ZrSiO4 [No. 125] by r2SCAN (remark: without LO-TO splitting) => highest zone-center phonon 910 cm⁻¹; vs experiment: ZrSiO4 (zircon, tetragonal, I41/amd): highest zone-centre phonon = 1008 cm⁻¹ (Raman spectroscopy)
ZrMn4Cu [No. 216] by PBEsol => calculated band gap 0.0 eV
ZnInAlS4 [No. 82], same cell size and shape as ZnGaAlS4 by HISS => calculated band gap 4.0 eV
TaW2Mo [No. 44] by HSEsol => volume 16 Å³ per atom
LiCdBiF6 [No. 143] by optB88-vdW => hole mass (harmonic mean over directions) 1.726 m_e
CaInGeH [P3m1] by r2SCAN => electron effective mass 0.28 electron masses
CaCuAg [No. 74] by MACE-MPA-0 (machine-learned potential) => formation energy -0.2 eV per atom
Hf2ZrVN4 [No. 99] by PBEsol (remark: not the ground state) => lowest optical phonon at the zone centre (negative if imaginary) 105.1 cm⁻¹